rhombohedral Ca7Ni2Si (R-3m) was studied in r2SCAN meta-GGA, where its volume equals 33.0 Å³ per atom.

Within r2SCAN+rVV10, K2TlSbS3 (Cm) is found to have a volume of 28.7 Å³ per atom.

monoclinic O9Se4Zn2 (P2) was studied in r2SCAN+rVV10, where its volume equals 16.1 Å³ per atom.

orthorhombic PS4SrTl (Pnma) was studied in r2SCAN+rVV10, where its volume equals 25.4 Å³ per atom. In the lab, it shows a volume of 25.50 Å³/atom (293 K, diffraction).

SrGa2Al2 (I4/mmm) was studied in r2SCAN meta-GGA, where its volume equals 20.9 Å³ per atom.

Within r2SCAN+rVV10, NaBeP (P63/mmc) is found to have a volume of 16.8 Å³ per atom.

3R-Se2W was studied in r2SCAN+D4, where its volume equals 20.9 Å³ per atom. As measured, Se2W (P63/mmc) has a volume of 20.15 Å³/atom (diffraction).

MgNiF6 (R-3) was studied in r2SCAN meta-GGA, where its volume equals 11.0 Å³ per atom.